First-principles data

Within B3LYP, tetragonal lithium barium tungsten oxide LiBa7W8O32 (space group I-4) is found to have a maximum atomic magnetic moment μ_max of 0.12 μB and a spontaneous magnetization of 0.01 T.
Within r²SCAN+U, triclinic Lu24Cu23SbO72 (space group P-1) (remark: the magnetic order is undecided) is found to have a maximum atomic magnetic moment μ_max of 0.60 μB and a spontaneous magnetization of 0.02 T.
tetragonal strontium iron titanium oxide Sr3FeTiO7 (space group I4mm) was studied in r²SCAN+U (remark: the magnetic order is undecided), where its maximum atomic magnetic moment μ_max equals 3.49 μB, its spontaneous magnetization equals 0.31 T, its absolute value of the spin polarization at EF equals 100 % and its energy change from FM to the most stable non-FM ordering equals 0.0 meV per magnetic atom.
Within r²SCAN+rVV10, orthorhombic La-Rh-Sn compound La2Rh3Sn5 (space group Ibam) (remark: the magnetic order is undecided) is found to have a maximum atomic magnetic moment μ_max of 0.24 μB, a spontaneous magnetization of 0.00 T, an absolute value of the spin polarization at EF of 0.00 % and an energy change from FM to the most stable non-FM ordering of -1 meV per magnetic atom.
Within r²SCAN+rVV10, monoclinic Bi24CrSb7Te48 (space group Cm) (remark: the magnetic order is undecided) is found to have a maximum atomic magnetic moment μ_max of 3.27 μB, a spontaneous magnetization of 0.01 T and an energy change from FM to the most stable non-FM ordering of 0.0 meV per magnetic atom.
monoclinic Eu-Mg-Ga compound Eu2MgGa3 (space group Cm) was studied in DFT (r2SCAN), where its maximum atomic magnetic moment μ_max equals 6.87 μB, its spontaneous magnetization equals 0.00 T, its absolute value of the spin polarization at EF equals 0.00 % and its energy change from FM to the most stable non-FM ordering equals -14 meV per magnetic atom.
tetragonal barium lutetium tungsten oxide Ba7LuW8O32 (space group I-4) was studied in B3LYP (remark: the magnetic order is undecided), where its maximum atomic magnetic moment μ_max equals 0.15 μB and its spontaneous magnetization equals 0.01 T.
orthorhombic lanthanum tantalum nitride LaTaN3 (space group Imma) was studied in DFT (r2SCAN), where its maximum atomic magnetic moment μ_max equals 0.33 μB, its spontaneous magnetization equals 0.17 T, its absolute value of the spin polarization at EF equals 84 % and its energy change from FM to the most stable non-FM ordering equals 12 meV per magnetic atom.
Within DFT (r2SCAN), ZrTi2Co3 (space group P4/mmm) is found to have a maximum atomic magnetic moment μ_max of 1.43 μB, a spontaneous magnetization of 0.38 T, an absolute value of the spin polarization at EF of 62 % and an energy change from FM to the most stable non-FM ordering of 14 meV per magnetic atom.
Li5Fe7O12 (space group C2) was studied in r²SCAN+U, where its maximum atomic magnetic moment μ_max equals 3.96 μB, its spontaneous magnetization equals 0.69 T and its energy change from FM to the most stable non-FM ordering equals -61 meV per magnetic atom.
O'3-NaNiO2 was studied in r²SCAN+U+rVV10, where its maximum atomic magnetic moment μ_max equals 0.99 μB, its spontaneous magnetization equals 0.00 T and its energy change from FM to the most stable non-FM ordering equals -4 meV per magnetic atom. Measurements on it find an ordered moment of 1 μB (monoclinic Jahn-Teller distorted layered structure, powder, for Ni, neutron diffraction).
VPt (space group P4/mmm) was studied in DFT (r2SCAN), where its maximum atomic magnetic moment μ_max equals 1.10 μB, its spontaneous magnetization equals 0.00 T, its absolute value of the spin polarization at EF equals 0.00 % and its energy change from FM to the most stable non-FM ordering equals -43 meV per magnetic atom.